K3Mo2Br9 (P63/m): theory against experiment

Volume: calculated: r2SCAN+U+rVV10 31.29 Å³/atom; r2SCAN+rVV10 30.01 Å³/atom | measured: 30.41 Å³/atom (diffraction)